monoclinic Li2SO4 was studied in r2SCAN+rVV10 (remark: without LO-TO splitting), where its highest-frequency Γ mode without LO–TO splitting equals 1206 cm^-1. In experiments on it, the highest zone-centre phonon is 1194 cm⁻¹ (Raman).
Cs3TlF6 (P21/c) was studied in r2SCAN (remark: without LO-TO splitting), where its highest-frequency Γ mode without LO–TO splitting equals 445 cm^-1.
ScI3Cl2 (C2/c) was studied in r2SCAN+rVV10 (remark: without LO-TO splitting), where its highest-frequency Γ mode without LO–TO splitting equals 333 cm^-1.
Within r2SCAN, LiF (remark: without LO-TO splitting) is found to have a highest-frequency Γ mode without LO–TO splitting of 319 cm^-1. When it is measured, the highest zone-centre phonon is 305.2 cm⁻¹.
RbVB2O6 (Pmn21) was studied in r2SCAN (remark: without LO-TO splitting), where its highest-frequency Γ mode without LO–TO splitting equals 1514 cm^-1.
Within r2SCAN, YSBr (Pnma) (remark: without LO-TO splitting) is found to have a highest-frequency Γ mode without LO–TO splitting of 285 cm^-1.
Li3PS4 (Cm) was studied in r2SCAN (remark: without LO-TO splitting), where its highest-frequency Γ mode without LO–TO splitting equals 544 cm^-1.
CsTaO3 (Pm-3m) was studied in r2SCAN (remark: without LO-TO splitting), where its highest-frequency Γ mode without LO–TO splitting equals 432 cm^-1.
Within r2SCAN+rVV10, LiTl2LaCl6 (Fm-3m) (remark: without LO-TO splitting) is found to have a highest-frequency Γ mode without LO–TO splitting of 304 cm^-1.
Within r2SCAN, Sr7ClF13 (P-6) (remark: without LO-TO splitting) is found to have a highest-frequency Γ mode without LO–TO splitting of 384 cm^-1.
TiNF (P4/nmm) was studied in r2SCAN+rVV10 (remark: without LO-TO splitting), where its highest-frequency Γ mode without LO–TO splitting equals 686 cm^-1.
Within r2SCAN, K2NaZn3P3 (P-62m) (remark: without LO-TO splitting) is found to have a highest-frequency Γ mode without LO–TO splitting of 382 cm^-1.
Within r2SCAN, SrZrO3 (R-3c) (remark: without LO-TO splitting) is found to have a highest-frequency Γ mode without LO–TO splitting of 801 cm^-1.
Within r2SCAN, K2NbSbO6 (I4/mmm) (remark: without LO-TO splitting) is found to have a highest-frequency Γ mode without LO–TO splitting of 864 cm^-1.
Within r2SCAN, Rb2HfO3 (Cmcm) (remark: without LO-TO splitting) is found to have a highest-frequency Γ mode without LO–TO splitting of 725 cm^-1.
Within r2SCAN+rVV10, PbLa2S4 (Pnma) (remark: without LO-TO splitting) is found to have a highest-frequency Γ mode without LO–TO splitting of 313 cm^-1.
Within HSE06, CsLaO2 (P63/mmc) (remark: without LO-TO splitting) is found to have a highest-frequency Γ mode without LO–TO splitting of 439 cm^-1.
Within r2SCAN+rVV10, spinel ZnSc2S4 (remark: without LO-TO splitting) is found to have a highest-frequency Γ mode without LO–TO splitting of 386 cm^-1.
Within r2SCAN, CsClF (I4/mmm) (remark: without LO-TO splitting) is found to have a highest-frequency Γ mode without LO–TO splitting of 410 cm^-1.
orthorhombic Sr2Si was studied in r2SCAN (remark: without LO-TO splitting), where its highest-frequency Γ mode without LO–TO splitting equals 235 cm^-1.
Within r2SCAN, Na2MgF4 (Cmmm) (remark: without LO-TO splitting) is found to have a highest-frequency Γ mode without LO–TO splitting of 486 cm^-1.
Within r2SCAN, BaLa2PdO5 (P4/mbm) (remark: without LO-TO splitting) is found to have a highest-frequency Γ mode without LO–TO splitting of 662 cm^-1.
Within r2SCAN, Sr2YNbO6 (P21/c) (remark: without LO-TO splitting) is found to have a highest-frequency Γ mode without LO–TO splitting of 780 cm^-1.
Tl2Se3 (C2/c) was studied in r2SCAN+rVV10 (remark: without LO-TO splitting), where its highest-frequency Γ mode without LO–TO splitting equals 245 cm^-1.
Within r2SCAN, La2ZnSi3O10 (P-1) (remark: without LO-TO splitting) is found to have a highest-frequency Γ mode without LO–TO splitting of 970 cm^-1.
Within r2SCAN+rVV10, TeO2 (Pnma) (remark: without LO-TO splitting) is found to have a highest-frequency Γ mode without LO–TO splitting of 786 cm^-1. Experiment gives TeO2 (P41212) a highest zone-centre phonon of 786 cm⁻¹ (at 85 K, by Raman scattering, on a single crystal).
Within r2SCAN, Mg(HCO2)2 (P21/c) (remark: without LO-TO splitting) is found to have a highest-frequency Γ mode without LO–TO splitting of 3040 cm^-1.
NaBF4 (I41/a) was studied in r2SCAN (remark: without LO-TO splitting), where its highest-frequency Γ mode without LO–TO splitting equals 1100 cm^-1.
orthorhombic CsAgCl2 was studied in r2SCAN (remark: without LO-TO splitting), where its highest-frequency Γ mode without LO–TO splitting equals 210 cm^-1.
ZrNF (P21/c) was studied in HSE06 (remark: without LO-TO splitting), where its highest-frequency Γ mode without LO–TO splitting equals 822 cm^-1.
Within r2SCAN+rVV10, hexagonal InGaO3 (P63/mmc) (remark: without LO-TO splitting) is found to have a highest-frequency Γ mode without LO–TO splitting of 681 cm^-1.
Within r2SCAN+rVV10, MoO2Cl2·H2O (Pmn21) (remark: without LO-TO splitting) is found to have a highest-frequency Γ mode without LO–TO splitting of 3716 cm^-1.